HSE06@PBE gives a freestanding sheet of ordered Sn0.5Ge0.5SSe [C2/m, No. 12] (2L) a calculated Eg of 0.83 eV.
PBE+D3 predicts that the (11-20) surface plane of CdAu [P-6m2, No. 187] (thickness t = 6.1 Å) has a calculated Eg of 0.00 eV.
DFT-LDA gives a neutral missing Na atom in ordered Na0.5Li0.5AlSe2 [C2221, No. 20] (pure-element reservoirs, 32-atom supercell) (remark: doubtful: it includes the strain energy of another functional's geometry) a formation energy E_f of 3.26 eV.
DFT (PBEsol) predicts that the (10-10) surface plane of ZrN (zirconium nitride) [P63/mmc, No. 194] (thickness t = 8.3 Å) has a WF of 2.71 eV. Measurements on ZrN (Fm-3m) find a work function of 3.9 eV.
vdW-DF-cx predicts that the (010) surface of PdAuSn8 [C222] (17.3 Å film) (remark: doubtful: it includes the strain energy of another functional's geometry) has an E_surf of 0.66 J m-2.
DFT (PBEsol) predicts that MgSiO3 (magnesium metasilicate) [C2/m, No. 12] has an average volume per atom of 9.2 Å³/atom. In the lab, MgSiO3 (Pbca) shows a volume of 10.40 Å³/atom (diffraction).
DFT (PBE) gives 3C-silicon carbide [F-43m, No. 216] a lattice parameter a of 4.386 Å, a crystal density of 3.156 g/cc, a ⟨dNN⟩ of 1.899 Å and an average bond length from Si to its 4 closest atoms of 1.899 Å. As measured, it has a = 4.36 Å (3C, 300 K) and a density of 3.22 g/cm³ (β, X-ray density).
PBE0@PBE gives the (010) surface plane of Cs2Te (cesium telluride) [Pnma, No. 62] (thickness t = 8.6 Å) an electron affinity χ of 1.20 eV. In the lab, Cs2Te (Pnma) shows an electron affinity of 0.2 eV.